First-principles data

Ba4MgTe5 (R-3m, no. 166)
functional: PET-OMAD-S+D3(BJ) (machine-learned potential)
energy of formation: -1.53 eV/atom

Sr2CaSb2 (Cmc2_1, no. 36)
functional: PBEsol
mean electron mass: 0.29 m_e

carborundum (Imm2, no. 44), +0.8% (100) biaxial strain
functional: r2SCAN
energy relative to the unstrained cell: 2.361 meV/atom
mean in-plane stress, positive in tension: 4.330 GPa

Sc3ZnO (Pm-3m, no. 221)
functional: SevenNet-l3i5 (machine-learned potential)
energy of formation: -1.48 eV/atom

mercury(II) selenide (Pmmn, no. 59)
functional: PET-OMat-S (machine-learned potential)
volume: 33.8 Å³/atom
lab value: HgSe (F-43m): volume 28.15 Å³/atom (diffraction)

ordered PbSe0.5Te0.5 (P4/nmm, no. 129), +2.4% biaxial strain parallel to (001), zero out-of-plane strain
functional: r²SCAN+rVV10
mean in-plane stress, positive in tension: 2.825 GPa

Ba2HfTaO6 (Fm-3m)
functional: rMS-RPBEl
energy of formation: -2.96 eV/atom

HfCdZn4 (P4/mmm, no. 123)
functional: PBEsol
remark: without LO-TO splitting
top optical phonon: 178 cm-1

KNaCa2Cl2Br4 (Amm2, no. 38)
functional: HSE06+BSE
binding energy of the lowest direct exciton: 0.711 eV
energy of the lowest bright exciton: 4.949 eV
refractive index at 589 nm with excitons: 1.885

Ta2WZn (P4/mmm, no. 123)
functional: PBEsol
volume: 16.1 Å³/atom

Pt4BP (P4/mmm, no. 123)
functional: r2SCAN
calculated band gap: 0.00 eV

HfNbN2 (P-3m1)
functional: r2SCAN
density of states within about 0.2 eV of the Fermi level: 0.243 states/eV per atom

CdAlSiN3 (P2_1, no. 4)
functional: SevenNet-0 (machine-learned potential)
volume: 11.6 Å³/atom

LuScS2F2 (Imma, no. 74)
functional: PBE0+SOC
shear modulus (Hill average): 49.08 GPa
Young's modulus (Hill average): 129.8 GPa
highest zone-centre vibration of the computed cell: 416.8 cm⁻¹
energy of mixing from ScSF and LuSF in the P4/nmm structure: 15.59 meV/atom
Poisson's ratio (Hill average): 0.322
longitudinal speed of sound in a polycrystal: 5.534 km/s

BaSbAs (P21/m)
functional: HISS
volume: 32.4 Å³/atom

zinc blende gallium(III) antimonide (F-43m, no. 216), pressurized to 3 GPa
functional: HSE06
volume: 27.5 Å³/atom